compound, symmetry, theory, remark, result, experiment
ScOsGa2, Pm-3m, r2SCAN, -, maximum local magnetic moment 0.64 μB; magnetisation μ0M 0.12 T; absolute spin polarisation at the Fermi level 19 %; E(lowest non-FM order) − E(FM) 162 meV per magnetic atom, -
TaV2AsO8, Imm2, r2SCAN, -, maximum local magnetic moment 1.44 μB; magnetisation μ0M 0.00 T; E(lowest non-FM order) − E(FM) -4 meV per magnetic atom, -
FeCoP, P42/mmc, r2SCAN, -, maximum local magnetic moment 2.01 μB; magnetisation μ0M 0.00 T; absolute spin polarisation at the Fermi level 0.0 %; E(lowest non-FM order) − E(FM) -72 meV per magnetic atom, -
iron nickel phosphide Fe₄NiP, "P4/mcc, no. 124", r2SCAN, -, maximum local magnetic moment 2.72 μB; magnetisation μ0M 1.85 T; absolute spin polarisation at the Fermi level 56 %; E(lowest non-FM order) − E(FM) 118 meV per magnetic atom, -
chromium gallium nitride Cr₃GaN, "P4̄m2, no. 115", r2SCAN, -, maximum local magnetic moment 2.43 μB; magnetisation μ0M 0.00 T; absolute spin polarisation at the Fermi level 0.0 %; E(lowest non-FM order) − E(FM) -235 meV per magnetic atom, -
Zr₆Co₂₃ intermetallic, "Fm3̄m, no. 225", r2SCAN, the magnetic order is undecided, maximum local magnetic moment 2.15 μB; magnetisation μ0M 1.02 T; absolute spin polarisation at the Fermi level 23 %, -
CaMn₂Pt₂ intermetallic, "I4/mmm, no. 139", r2SCAN, -, maximum local magnetic moment 4.01 μB; magnetisation μ0M 0.00 T; absolute spin polarisation at the Fermi level 0.0 %; E(lowest non-FM order) − E(FM) -53 meV per magnetic atom, -
U2TiO6, P2/c, r2SCAN, the magnetic order is undecided, maximum local magnetic moment 1.67 μB; magnetisation μ0M 0.41 T; E(lowest non-FM order) − E(FM) 1 meV per magnetic atom, -
NO₂V₂, "C2/c, no. 15", r2SCAN, -, maximum local magnetic moment 1.19 μB; magnetisation μ0M 0.71 T; absolute spin polarisation at the Fermi level 100 %; E(lowest non-FM order) − E(FM) 24 meV per magnetic atom, -
CrPSe₃, "Fdd2, no. 43", PBE, -, maximum local magnetic moment 2.83 μB; magnetisation μ0M 0.30 T; E(lowest non-FM order) − E(FM) 38 meV per magnetic atom, "CrPSe3 (C2/m): ordered moment 3.2 μB (for Cr, 25 K, neutron powder diffraction)"
CeTc2P2, I4/mmm, PBE, -, maximum local magnetic moment 0.51 μB; magnetisation μ0M 0.00 T; absolute spin polarisation at the Fermi level 0.0 %; E(lowest non-FM order) − E(FM) -3 meV per magnetic atom, -
PaPt2Sn2, P21/m, r2SCAN, -, maximum local magnetic moment 0.99 μB; magnetisation μ0M 0.00 T; absolute spin polarisation at the Fermi level 0.0 %; E(lowest non-FM order) − E(FM) -13 meV per magnetic atom, -
CaKO₈, "I4̄c2, no. 120", r2SCAN, -, maximum local magnetic moment 0.31 μB; magnetisation μ0M 0.07 T; E(lowest non-FM order) − E(FM) -3 meV per magnetic atom, -
spinel Cr₂CuSe₄, -, r2SCAN, -, maximum local magnetic moment 2.86 μB; magnetisation μ0M 0.44 T; absolute spin polarisation at the Fermi level 52 %, "ordered moment 2.3179 μB (spinel, for Cr, 298 K, B site), saturation moment per atom 0.706 μB (spinel, 4 K)"
copper metaphosphate (CuP₂O₆), "I4₁22, no. 98", PBEsol, the magnetic order is undecided, maximum local magnetic moment 0.65 μB; magnetisation μ0M 0.00 T; E(lowest non-FM order) − E(FM) 0.0 meV per magnetic atom, -
Fe₂LiO₆Sb, "Pmn2₁, no. 31", r²SCAN+U, -, maximum local magnetic moment 3.95 μB; magnetisation μ0M 0.00 T; E(lowest non-FM order) − E(FM) -119 meV per magnetic atom, -
Fe₂(SO₄)₂(OH)·H₂O, "P1, no. 1", r²SCAN+U, -, maximum local magnetic moment 3.93 μB; magnetisation μ0M 0.00 T; E(lowest non-FM order) − E(FM) -27 meV per magnetic atom, -
L12 Pt₃V, -, r2SCAN, -, maximum local magnetic moment 1.69 μB; magnetisation μ0M 0.27 T; absolute spin polarisation at the Fermi level 62 %, "saturation moment per atom 0.025 μB (4.2 K, high-field magnetization to 150 kOe); Pt3V (phase not stated): ordered moment 1 μB (for V, 1.7 K, atomically ordered)"
iron chromium oxide FeCrO₃, "Cmc2₁, no. 36", r²SCAN+U, -, maximum local magnetic moment 3.84 μB; magnetisation μ0M 0.00 T; E(lowest non-FM order) − E(FM) -130 meV per magnetic atom, -
copper manganese fluoride CuMnF₄, "P1, no. 1", r²SCAN+U, -, maximum local magnetic moment 4.19 μB; magnetisation μ0M 0.62 T; E(lowest non-FM order) − E(FM) -50 meV per magnetic atom, -
rubidium vanadium bromide RbVBr₃, "P6₃/mmc, no. 194", r²SCAN+U+rVV10, -, maximum local magnetic moment 2.54 μB; magnetisation μ0M 0.00 T; E(lowest non-FM order) − E(FM) -95 meV per magnetic atom, "ordered moment 1.53 μB (for V, neutron diffraction)"
Mn3Pd3Ge2, P-62m, r2SCAN, -, maximum local magnetic moment 3.87 μB; magnetisation μ0M 1.15 T; absolute spin polarisation at the Fermi level 16 %; E(lowest non-FM order) − E(FM) 108 meV per magnetic atom, -
CoF3, P42/mnm, r²SCAN+U, -, maximum local magnetic moment 3.09 μB; magnetisation μ0M 0.00 T; E(lowest non-FM order) − E(FM) -83 meV per magnetic atom, "CoF3 (rhombohedral VF3 type, R-3c): ordered moment 4.4 μB (for Co, neutron diffraction)"
calcium cobalt oxide Ca₃CoO₅, "P4/ncc, no. 130", r²SCAN+U, -, maximum local magnetic moment 2.97 μB; magnetisation μ0M 0.00 T; E(lowest non-FM order) − E(FM) -10 meV per magnetic atom, -
sodium manganese titanium bromide NaMnTiBr₆, "P312, no. 149", r²SCAN+U+rVV10, the magnetic order is undecided, maximum local magnetic moment 4.56 μB; magnetisation μ0M 0.00 T; E(lowest non-FM order) − E(FM) -0.2 meV per magnetic atom, -
BrClOV, "C2, no. 5", r²SCAN+rVV10, -, maximum local magnetic moment 0.71 μB; magnetisation μ0M 0.00 T; E(lowest non-FM order) − E(FM) -10 meV per magnetic atom, -
SrMnO2, Cmcm, r2SCAN, -, maximum local magnetic moment 3.64 μB; magnetisation μ0M 0.42 T, -
manganese vanadium oxide MnVO₃, "Pna2₁, no. 33", r²SCAN+U, -, maximum local magnetic moment 4.14 μB; magnetisation μ0M 0.00 T; E(lowest non-FM order) − E(FM) -10 meV per magnetic atom, -
CaFe₁₂ intermetallic, "I4/mmm, no. 139", r2SCAN, -, maximum local magnetic moment 2.92 μB; magnetisation μ0M 2.11 T; absolute spin polarisation at the Fermi level 66 %; E(lowest non-FM order) − E(FM) 155 meV per magnetic atom, -
bismuth aluminum chromium oxide Bi₂AlCrO₆, "R3, no. 146", r²SCAN+U, -, maximum local magnetic moment 2.41 μB; magnetisation μ0M 0.00 T; E(lowest non-FM order) − E(FM) -1 meV per magnetic atom, -
ClCoI, "I2₁2₁2₁, no. 24", r²SCAN+U, -, maximum local magnetic moment 2.55 μB; magnetisation μ0M 0.00 T; E(lowest non-FM order) − E(FM) -24 meV per magnetic atom, -
cadmium ferrite (CdFe₂O₄), -, r²SCAN+U, -, maximum local magnetic moment 4.02 μB; magnetisation μ0M 0.00 T; E(lowest non-FM order) − E(FM) -19 meV per magnetic atom, -